Simulation summary

ordered InP<sub>0.5</sub>As<sub>0.5</sub> [P-4m2], neutral vacant P site, supercell size: 32 atoms
functional: GGA-PBEsol
mean outward shift of the defect site's first shell of neighbours: -0.267 Å
largest shift of a host atom: 0.289 Å

CuAu-I-type MnNi(110) surface, 10.2 Å thick film
functional: GGA-PBE
work function: 4.57 eV

ordered Hf<sub>0.5</sub>Ti<sub>0.5</sub>O<sub>2</sub>, (100)-oriented film, film thickness ~12 Å, plane indexed on the ordered lattice
functional: r²SCAN
ionization potential: 7.53 eV

Ag2BrI [C2/m]
functional: PET-OMat-S (machine-learned potential)
energy of formation: -0.36 eV per atom

NiAs-type CuSn(10-10) surface, 7.1 Å thick film
functional: DFT-LDA
surface energy: 1.09 J/m²

Al<sub>2</sub>GaInAs<sub>2</sub>Sb<sub>2</sub> [Fmm2]
functional: GW (G0W0@PBE)
computed band gap: 0.65 eV

Hf2CO [R-3m]
functional: GGA-PBE
remark: doubtful: it includes the strain energy of another functional's geometry
energy of formation: -1.75 eV per atom

Al5P3As2 [R3m], (11-20) surface, 7.9 Å film
functional: r²SCAN
electron affinity: 4.26 eV

HgK<sub>2</sub>O<sub>2</sub>(100) surface [I4/mmm], 5.8 Å thick film
functional: PET-OMat-S (machine-learned potential)
surface energy: 0.43 J/m²

TiWO<sub>4</sub>(100) surface [I-4m2], 5.9 Å thick film
functional: GGA-PBEsol
surface energy: 1.49 J/m²

ordered W<sub>0.5</sub>Mo<sub>0.5</sub>S<sub>2</sub> [Pm], atomically thin sheet, 4 monolayers
functional: HSE06@PBE
computed band gap: 1.44 eV
experimental value: W0.5Mo0.5S2 (alloy, P63/mmc): band gap = 2.2 eV (1 layer, 300 K, scanning tunnelling spectroscopy)

rutile MgF<sub>2</sub> [P4<sub>2</sub>/mnm], Au-on-Mg substitution, (001)-oriented, in-plane biaxial strain of +1.5%, 1 of 8 sites doped
functional: DFT-LDA
remark: doubtful: it includes the strain energy of another functional's geometry
substitution energy: 9.55 eV